Simulation summary

GGA-PBEsol gives monoclinic Cu2InGaO4 [#10] a Debye temperature from elastic constants of 395.8 K.

MACE-MPA-0 (machine-learned potential) gives monoclinic Y4Te3Se4 [#12] a Debye temperature from elastic constants of 208.2 K.

GGA-PBEsol gives ZrOs [R-3m] a Debye temperature from elastic constants of 359.9 K.

GGA-PBEsol gives tetragonal Zr2CuSn [#123] a Debye temperature from elastic constants of 281.1 K.

GGA-PBEsol predicts that orthorhombic WTiO4 [#44] has a Debye temperature from elastic constants of 334.9 K.

Experimentally, BaMoO4 (I41/a) has a Debye temperature of 295 K (calorimetric, relaxation calorimetry at very low temperatures). r²SCAN predicts that BaMoO4 [Cmcm] has a Debye temperature from elastic constants of 222.7 K.

PET-OMAD-S (machine-learned potential) gives monoclinic CsVOBr4 [#5] a Debye temperature from elastic constants of 105.6 K.

GGA-PBEsol gives monoclinic Rb2SrCd2O4 [#12] a Debye temperature from elastic constants of 269.1 K.

PET-OMAD-S (machine-learned potential) predicts that orthorhombic ordered AlAs0.4Sb0.6 [#44] has a Debye temperature from elastic constants of 307.2 K.

MACE-MPA-0 (machine-learned potential) gives cubic SrPbAlTaO6 [#216] a Debye temperature from elastic constants of 478.1 K.

GGA-PBEsol predicts that orthorhombic Mo5RuCuAl [#25] has a Debye temperature from elastic constants of 485.1 K.

PET-OMat-S (machine-learned potential) predicts that orthorhombic ordered InP0.75Sb0.25 [#25] has a Debye temperature from elastic constants of 255.9 K.

r²SCAN gives IrRh [P-6m2] a Debye temperature from elastic constants of 379.1 K.

HSE gives orthorhombic MoIr5 [#65] a Debye temperature from elastic constants of 464.8 K.

GGA-PBEsol predicts that orthorhombic ordered Ge0.25Si0.75 [#42] has a Debye temperature from elastic constants of 452.7 K.

GGA-PBEsol gives rhombohedral In4GaAsSb4 [#160] a Debye temperature from elastic constants of 207.7 K.

PET-OMat-S (machine-learned potential) gives SnPbS4 [P21/c] a Debye temperature from elastic constants of 155.7 K.

HSE gives hexagonal CaAuAs [#187] a Debye temperature from elastic constants of 221.4 K.

GGA-PBEsol predicts that monoclinic K2Pd2PtTe4 [#12] has a Debye temperature from elastic constants of 100.3 K.

GGA-PBEsol gives trigonal NaRhS2 [#164] a Debye temperature from elastic constants of 367.6 K.

GGA-PBEsol predicts that tetragonal Cd2SnSiBi4 [#82] has a Debye temperature from elastic constants of 140.9 K.

GGA-PBEsol predicts that Ca2Pt5AuAl4 [Cmmm] has a Debye temperature from elastic constants of 323.2 K.

GGA-PBEsol predicts that rhombohedral Sr2MgAu [#160] has a Debye temperature from elastic constants of 125.4 K.

Experimentally, Ag2S (α, monoclinic, P21/c) has a Debye temperature of 70 K. GGA-PBEsol predicts that orthorhombic silver sulfide [#63] has a Debye temperature from elastic constants of 144.9 K.

SevenNet-0 (machine-learned potential) predicts that MgZn4S3Te2 [Cm] has a Debye temperature from elastic constants of 229.7 K.

GGA-PBEsol gives tetragonal ordered Mg0.8Zn0.2S [#119] a Debye temperature from elastic constants of 344.9 K.

GGA-PBEsol predicts that Ta2NbGe6 [C222] has a Debye temperature from elastic constants of 441.7 K.

PET-OMAD-S (machine-learned potential) gives orthorhombic GaAl2N3 [#44] a Debye temperature from elastic constants of 758.6 K.

HSE predicts that orthorhombic In3AsS2 [#71] has a Debye temperature from elastic constants of 273.3 K.

GGA-PBEsol predicts that trigonal KRhS2 [#164] has a Debye temperature from elastic constants of 361.4 K.

PET-MAD-S 1.6 (machine-learned potential) predicts that InAlBSb3 [Cm] has a Debye temperature from elastic constants of 276.5 K.

GGA-PBEsol predicts that orthorhombic MoNiGe [#62] has a Debye temperature from elastic constants of 377.7 K.